First-principles data

HSE06 gives Zn3In2Se6 [#146] a cell volume per atom of 26 A^3/atom.
r²SCAN, from the Fermi surface gives Mo3Al2Si4 [#5] an average plasma frequency ω_p of 2.64 eV.
r²SCAN+rVV10 predicts that a CuAl2AsSe2(001) slab [#119] (remark: may be polar) has a surface energy γ of 1.4 J/m².
r²SCAN predicts that Er2Ti2O5S2 [I4/mmm] has a shear modulus of 69 GPa and a modulus of elasticity in tension of 180 GPa.
r²SCAN predicts that CsAu2In2 [#139] has a resistivity ρ at 300 K of 41 micro-ohm cm.
r²SCAN+rVV10 gives a Li2HgBi(210) slab [#216] (remark: perhaps lowered by a distortion) a surface energy γ of 0.1 J/m².
r²SCAN gives PrTiN2 [#59] a shear modulus of 97 GPa and a modulus of elasticity in tension of 245 GPa.
r²SCAN+rVV10 predicts that Pb3Te4 [#166] has a cell volume per atom of 34 A^3/atom.
r²SCAN gives Nd11Au4In9 [#65] a formation energy of -0.7 eV per atom.
Boltzmann equation in r²SCAN+rVV10 predicts that 2H-SnS2 [P-3m1] has a relative coherence contribution to the lattice thermal conductivity at 300 K (BTE, r2SCAN) of 0.75 %, a highest-to-lowest directional ratio of lattice thermal conductivity κ_l at 300 K obtained by solving the BTE with r2SCAN force constants of 6.95, a lowest principal lattice thermal conductivity at 300 K from the phonon Boltzmann equation with r2SCAN force constants of 2.32 W/(m·K), a mean relative phonon linewidth at 300 K (BTE, r2SCAN) of 1.90 % and an average lattice thermal conductivity at 300 K (r2SCAN+rVV10) of 11.54 W/(m·K). When SnS2 (P-3m1) is measured, the thermal conductivity is 3.45 W/(m K) (nanostructure, 16 nm, in the basal plane, 295 K, microfabricated thermoelectric measurement platform).
r²SCAN+rVV10 predicts that a Hf2Zn(116) slab [#139] has a surface energy γ of 2.3 J/m².
HSE06 predicts that Bi2O2Se [#139] has a calculated direct gap E_g^dir of 2.13 eV and a calculated band gap including spin-orbit coupling of 0.83 eV.
r²SCAN+rVV10 predicts that Pb3SnTe4 [Cmmm] has a net magnetization of 0.0 Bohr magnetons per atom.
r²SCAN predicts that a Cr2Mn3Ga(0001) slab [#164] has a surface energy γ of 1.7 J/m².
HSE06 predicts that MgCdSe2 [#33] has a net magnetization of 0.0 Bohr magnetons per atom.
Boltzmann equation in PET-MAD, on a structure that the potential relaxed and DFT didn't gives Ga4GeO7 [#31] (temperature: 300) a MLIP-BTE fraction of phonon thermal conductivity arising from intermode tunneling at 300 K of 9.77 %, a proportion of heat-carrying phonon scattering due to 4-phonon interactions at 300 K (Peierls-Boltzmann equation, machine-learning force field) of 20.7 %, a phonon mean free path at which the normalized cumulative κ_L reaches 0.5 (BTE with an MLFF, T = 300 K) of 19.6 nm, a lattice thermal conductivity κ_a at 300 K (Boltzmann transport, ML potential) of 2.83 W/(m·K), a κ_ph,b (300 K, MLIP + BTE) of 3.46 W/(m·K) and a κ_L,c(300 K) from MLIP + phonon BTE of 3.36 W/(m·K).
Kwant, on bands from HSE06 with spin-orbit coupling gives Rb2PbO2 [#2] (remark: or less) a peak forward tunneling current density of -6 log₁₀ of A/cm².
HSE06 gives TeSO5 [P-1] a calculated direct gap E_g^dir of 4.85 eV, a calculated density of 4.01 g cm⁻³ and a formation energy with respect to competing phases of -13 meV/atom.
Boltzmann equation in r²SCAN, with Zr's mass set to 178.5 gives Zr3SiO8 [#215] (temperature: 300, mass of: Zr, mass: 178.5) a relative coherence contribution to the lattice thermal conductivity at 300 K (BTE, r2SCAN, one element's mass changed) of 5.44 %, a Γ_4ph/Γ_total of heat-carrying phonons at 300 K (r2SCAN, BTE, mass of one element changed) of 8.2 %, a Λ_50 at 300 K (phonon BTE, r2SCAN, mass of one element changed) of 31.6 nm, a r2SCAN phonon thermal conductivity in the a direction at 300 K from Boltzmann transport theory with one element's mass artificially altered of 7.23 W/(m·K), a b-axis lattice thermal conductivity at 300 K (BTE, r2SCAN) with the atomic mass of one element changed of 7.23 W/(m·K) and a lattice thermal conductivity along the c axis at 300 K (BTE, r2SCAN, one element's mass modified) of 7.23 W/(m·K).
r²SCAN gives CsCl-type YSb [#221] a calculated density of 6.37 g cm⁻³, a formation energy with respect to competing phases of 455 meV/atom, a crystal binding energy relative to isolated atoms of 4.28 eV per atom and a Fermi-level density of states of 0.51 per eV per atom. When YSb (Fm-3m) is measured, the cohesive energy is 911 kJ/mol (heats of formation). When YSb (cubic, Fm-3m) is measured, the density is 5.97 g/cm³.
r²SCAN predicts that La2Zn2O5 [#62] has a bulk modulus K of 124 GPa.
r²SCAN predicts that a FePd4(121) slab [#87] has a surface energy γ of 1.5 J/m².
r²SCAN predicts that Hf5Ge3 [#193] has a second-largest principal plasma energy ħω_p as a fraction of the largest of 0.66, a total solar absorptance of a smooth, flat surface of 48 %, a light transmittance τ_v of a layer of thickness 10 nm under daylight illumination of 21 %, a quasi-static Q_LSPR (−ε_1/ε_2) at 633 nm of 0.00, a reflectivity at 633 nm of 49 % and a reflectivity difference ΔR between polarisations at λ = 633 nm of 3 points.
r²SCAN, from the optical spectrum gives LaIr5 [#191] a free-carrier plasma frequency ω_p of 5.30 eV.